Crystal	Space group	Case	observed	Method	Result
cubic K2 Nb1 O6 Ta1	Fm-3m	-	-	r²SCAN	shear modulus (VRH average) 128.9 GPa; modulus of elasticity (Hill average) 319.0 GPa; total-energy difference E − E_Amm2 1.83 meV atom⁻¹; ν_VRH 0.237; longitudinal wave speed c_L in a polycrystal 8.012 km s⁻¹
trigonal Ag2 Ba1 S2	P-3m1	(10-10) biaxial strain, ε = -3%	unstrained Ag2 Ba1 S2 (P-3m1): a = 4.386, c = 7.194 Å (X-ray diffraction)	PBEsol	lattice constant c 6.933 Å; theoretical density 6.223 g/cm3; average nearest-neighbour interatomic distance 2.677 Å; smallest first-neighbour distance of sulfur 2.582 Å; longest S bond length in the first coordination shell 2.628 Å; out-of-plane strain normal to (10-10) 2.689 %
GeSi3	C2	-4.5% biaxial strain in the (001) plane	-	GFN1-xTB (tight binding)	strain energy 39.29 meV atom⁻¹; mean biaxial stress (tension positive) -5.863 GPa
orthorhombic As2 B3 N1	Imm2	-	-	GLLB-SC	effective mass of electrons 0.36 m_e
orthorhombic Au2 In3 Pd1	Cmmm	(100) biaxial strain, ε = -3%	-	r²SCAN	longest In bond length in the first coordination shell 3.299 Å; out-of-plane strain normal to (100) 3.061 %
monoclinic Mo1 W3	P2/m	-	-	PBE	volume per atom 16.1 Å^3/atom
CuAlC2O6	R-3	+0.75% biaxial strain in the (0001) plane	-	PBEsol	cell length a 4.608 Å; lattice constant c 14.79 Å; theoretical density 3.855 g/cm3; average nearest-neighbour interatomic distance 1.449 Å; smallest first-neighbour distance of copper 2.255 Å; longest Cu bond length in the first coordination shell 2.255 Å
tetragonal Ge1 Sc2 Se2 Te2	I-4m2	at 4 GPa	-	PBEsol	volume change -5.844 %